HSE gives CsAuS2 (P4/mbm) a ρ of 5.445 g cm⁻³, an average distance from each atom to its closest neighbor of 2.666 angstrom, a unit-cell edge length a of 8.189 angstrom, a cell length c of 3.583 angstrom and an average distance from Cs to its 14 nearest neighbors of 3.776 angstrom.
r²SCAN predicts that Zn3STe2 (Cc) has a directional harmonic mean hole mass ⟨1/m_h*⟩⁻¹ of 0.320 m_e.
r2SCAN+rVV10 predicts that a gold atom occupying a gallium lattice site in chalcopyrite CuGaS₂ (No. 122) (1 in 8) (remark: doubtful: it includes the strain energy of another functional's geometry) has an energy of substitution of 2.76 eV.
HSE gives tetragonal LaAsO₄ (No. 88) a unit-cell edge length a of 5.182 angstrom and a cell length c of 11.87 angstrom. Measurements on it find a = 5.169 Å (X-ray diffraction).
SevenNet-l3i5 (machine-learned potential) gives a neutral magnesium antisite on the zinc site (site 1 of 3) in monoclinic MgZn₅O₆ (No. 12) (36-atom cell, from the pure elements) an energy of formation of -2.82 eV.
GGA-PBEsol gives an antimony atom occupying a sulfur lattice site in hexagonal Sc₂CS (No. 194) (1 in 8) an energy of substitution of 4.08 eV.
TM predicts that La2MnAu3Ge4 (P-4m2) has a mean density of states in a window of roughly ±0.4 eV centred on E_F of 0.418 states/eV per atom, a spin polarization around the Fermi energy of -13.99 % and a maximum site-projected spin moment of 3.740 μ_B.
GGA-PBEsol predicts that the (001) surface of orthorhombic CaNiSi₂ (No. 63) (7.8 Å film) has a vacuum work function of 4.12 eV.
r²SCAN predicts that WCoRh7 (Fmm2) has a ρ of 13.01 g cm⁻³, an average distance from each atom to its closest neighbor of 2.637 angstrom, a unit-cell edge length a of 3.801 angstrom, a b of 11.36 angstrom, a cell length c of 11.39 angstrom and an average distance from Rh to its 12 nearest neighbors of 2.689 angstrom.
r²SCAN predicts that a barium atom occupying a lanthanum lattice site in cubic La₃Cu₃Sb₄ (No. 220) (1 in 12) has a unit-cell edge length a of 9.933 angstrom, a doped-site bond distance d_avg, averaged over the 12 nearest neighbours of 3.367 angstrom and a lattice volume change on a per-atom basis of 1.359 %.
HSE gives the neutral molybdenum vacancy in tetragonal Nb₃Mo (No. 123) (32-atom cell, Mo-rich) (remark: doubtful: it includes the strain energy of another functional's geometry) an energy of formation of 3.28 eV.
TM gives a neutral aluminum antisite on the antimony site (next to 4 Al) in monoclinic Ga₂Al₄P₃Sb₃ (No. 6) (48-atom cell, from the pure elements) (remark: doubtful: it includes the strain energy of another functional's geometry) an energy of formation of 2.16 eV.
r²SCAN predicts that the (110) surface of tetragonal Ru₄FeIr₄ (No. 139) (11.3 Å film) has a vacuum work function of 5.13 eV.
GGA-PBEsol gives the (100) surface of orthorhombic Ca₃Al₂Si₂ (No. 71) (10.2 Å film) an E_surf of 1.23 J/m².
r²SCAN gives the (101̄0) surface of trigonal Ba₂MgF₆ (No. 164) (14.9 Å film) an ionisation energy of 6.12 eV.
r2SCAN+rVV10 gives a tantalum atom occupying a tungsten lattice site (site 2 of 3) in monoclinic ordered W₀.₇₅Mo₀.₂₅Se₀.₇₅Te₁.₂₅ (No. 8) (1 in 6) a unit-cell edge length a of 28.27 angstrom, a b of 3.470 angstrom, a cell length c of 6.009 angstrom, a doped-site bond distance d_avg, averaged over the 6 nearest neighbours of 2.695 angstrom and a lattice volume change on a per-atom basis of 0.460 %.
HLE17 gives a copper atom occupying a nickel lattice site (next to 3 Fe and 9 Ni) in trigonal Fe₃Co₃Ni₄ (No. 156) (6.25% Cu) (remark: doubtful: differences from other cells or methods may come from unequal k-meshes, smearings or other settings) a net μ_spin per cell of 61.22 μ_B.
rev-vdW-DF2 gives a (110) thin film of HfAl (about 12 Å thick) a vacuum work function of 3.45 eV.
HSE gives W5Ag3 (Immm) a mean density of states in a window of roughly ±0.2 eV centred on E_F of 0.548 states/eV per atom.
GGA-PBEsol predicts that monoclinic Y₆Co₃Pd₂AuC₃ (No. 12) has a mean density of states in a window of roughly ±0.4 eV centred on E_F of 0.487 states/eV per atom and an excess enthalpy over a mechanical mixture of P4/mmm Y₂CoPdC and P4/mmm Y₂CoAuC of -1.405 meV atom⁻¹.
PET-OMat-S (machine-learned potential) gives Y4IrAg3 (P4/mmm) a V/N of 23.1 A^3/atom.
r2SCAN+D4+SOC gives the (100) surface of tetragonal BaCuSF (No. 129) (16.1 Å film) (remark: doubtful: it includes the strain energy of another functional's geometry) an E_surf of 0.61 J/m².
HSE predicts that the (101) surface of tetragonal Hf₂Co₂Au (No. 127) (10.2 Å film) has a calculated VBM–CBM gap of 0.00 eV.
r2SCAN+SOC gives an indium atom occupying a silicon lattice site in tetragonal PtPdSi (No. 129) (1 in 8) an energy of substitution of 0.39 eV.